Simulation summary

When Ge1 Mg2 S4 [No. 164] is calculated with HSE, the calculated Eg (direct) is 2.863 eV and the reciprocal of the direction-averaged inverse hole effective mass is 2.182 m_0. We ran WC on Al1 As1 In4 P4 [No. 160] and found that its calculated Eg (direct) is 0.540 eV. When Ba1 Ca1 Cu4 O6 [No. 11] is calculated with GGA-PBEsol, the calculated Eg (direct) is 0.321 eV. We ran HSE on Ge1 O4 W1 [No. 52] ((001) biaxial strain, ε = -2%) and found that its calculated Eg (direct) is 1.829 eV. When Ga4 Nb3 O16 Ta1 [No. 5] (uniaxial strain ε = -1.2% along [001]) is calculated with evGW0@r²SCAN, the calculated Eg (direct) is 5.296 eV. We ran PBE0 on O2 Sc2 Se1 [No. 71] and found that its calculated Eg (direct) is 4.570 eV. When Ga4As3Sb [R3m] is calculated with HSE, the calculated Eg (direct) is 0.362 eV. Experimentally, GaAs0.75Sb0.25 (alloy, F-43m) has a band gap of 1.08 eV (film, 300 K, photoemission). We ran HSE on Cr2 Ga1 Na1 O8 [No. 12] ((100) biaxial strain, ε = +2.4%) and found that its calculated Eg (direct) is 3.741 eV, its E_strain is 4.700 meV per atom and its average in-plane stress (tensile positive) is 2.365 GPa. When Ge2 Pd3 Si1 Ti3 [No. 44] is calculated with HSE, the calculated Eg (direct) is 1.219 eV. We ran rev-vdW-DF2 on Mo1 O3 [No. 63] (uniaxial strain ε = +0.5% along [010]) (remark: doubtful: the gap is so narrow that the bands may be crossed or inverted) and found that its calculated Eg (direct) is 0.900 eV. As measured, Mo1 O3 (orthorhombic alpha-Mo1 O3, Pnma) has a smallest direct gap of 3.2 eV (nanostructure, diffuse reflectance spectroscopy). We ran HSE on KNaSr2Cl6 [R3] (-1.6% biaxial strain in the (10-10) plane) and found that its calculated Eg (direct) is 6.657 eV, its E_strain is 1.685 meV per atom and its average in-plane stress (tensile positive) is -0.454 GPa. When BaGa2Se4 [Cccm] (+1.5% biaxial strain in the (010) plane) is calculated with HSE, the calculated Eg (direct) is 3.054 eV. When LiAs3O8 [C2/m] (-1.5% biaxial strain in the (001) plane) is calculated with SCAN, the calculated Eg (direct) is 2.054 eV. When Se1 Sr4 Te3 [No. 65] (uniaxial strain ε = +2.4% along [100]) is calculated with DSH, the calculated Eg (direct) is 2.878 eV. When Ca6Si2NF [Fm-3m] is calculated with M05, the calculated Eg (direct) is 1.074 eV. When SO2 [Aea2] (at 0.5 GPa) is calculated with DFT-LDA, the calculated Eg (direct) is 2.624 eV. We ran PBEsol+D3 on Bi1 Hg1 Na1 Sr1 [No. 216] and found that its calculated Eg (direct) is 0.191 eV. We ran HSE on Bi2 O6 Te1 [No. 64] (P = 3 GPa) and found that its calculated Eg (direct) is 2.903 eV and its median optical excitation energy is 8.416 eV. When La4 O8 Pt1 [No. 65] (constrained to the La4NiO8 lattice) is calculated with evGW0@r²SCAN, the calculated Eg (direct) is 3.516 eV. When Al8 As1 N4 P3 [No. 8] (uniaxial strain ε = +0.75% along [010]) is calculated with OFR2 (remark: doubtful: the gap is so narrow that the bands may be crossed or inverted), the calculated Eg (direct) is 0.140 eV. When F6 N1 O2 P1 [No. 12] ((001) biaxial strain, ε = +1%) is calculated with HSE06+D3, the calculated Eg (direct) is 5.719 eV, the E_strain is -0.309 meV per atom and the average in-plane stress (tensile positive) is 0.306 GPa. When La1 Na1 O6 Ti2 [No. 123] is calculated with SCAN, the calculated Eg (direct) is 2.598 eV. We ran HSE on palmierite-type Sr3V2O8 (uniaxial strain ε = -0.75% along [1-100]) and found that its calculated Eg (direct) is 5.429 eV. When unstrained Sr3V2O8 (R-3m) is measured, the band gap is 3.45 eV (powder, 295 K, UV-visible diffuse reflectance). When Al1 B1 Ga3 P5 [No. 160] is calculated with HSE, the calculated Eg (direct) is 1.508 eV and the reciprocal of the direction-averaged inverse hole effective mass is 0.263 m_0.